Within G0W0 with the Bethe-Salpeter equation (from r2SCAN), Y3InO6 (R-3) (remark: estimated for the indirect exciton, with the direct one at 5.47 eV) is found to have a computed G0W0+BSE optical gap of 5.30 eV. When Y1.5In0.5O3 (alloy, Ia-3) is measured, the band gap is 4.7 eV (film, UV-vis transmission).